{"formula": "C18H8N4O2", "sg": "C2/m", "case": "under an applied pressure of 6 GPa", "xc": "r2SCAN+D4", "V/N [Å³ per atom]": 8, "measured": "C18H8N4O2 (C2/m) at ambient pressure: volume = 10.04 Å³/atom (296 K, diffraction)"}
{"formula": "YInCO", "sg": "P6_3mc", "xc": "revTPSS", "V/N [Å³ per atom]": 16}
{"formula": "Ba2SrTi3O9", "sg": "Pm", "xc": "PBEsol", "V/N [Å³ per atom]": 12}
{"formula": "Np", "sg": "P4/nmm", "case": "ε_biax = +2% in the (001) plane", "xc": "PBEsol", "V/N [Å³ per atom]": 18, "measured": "unstrained Np (Pnma): volume = 19.22 Å³/atom (diffraction)"}
{"formula": "Rb2K2Zn2SiGe", "sg": "Cm", "case": "Cm ordering, 67% unlike pairs", "xc": "PET-MAD-S 1.6 (machine-learned potential)", "V/N [Å³ per atom]": 33}
{"formula": "Co2InAg3Ru4", "sg": "Amm2", "xc": "r2SCAN", "V/N [Å³ per atom]": 15}
{"formula": "Cs2MnF6", "sg": "P-3m1", "case": "ε_biax = -2% in the (0001) plane", "xc": "PBEsol", "V/N [Å³ per atom]": 17}
{"formula": "CrCo5", "sg": "P4/mmm", "xc": "MACE-MPA-0 (machine-learned potential)", "V/N [Å³ per atom]": 11}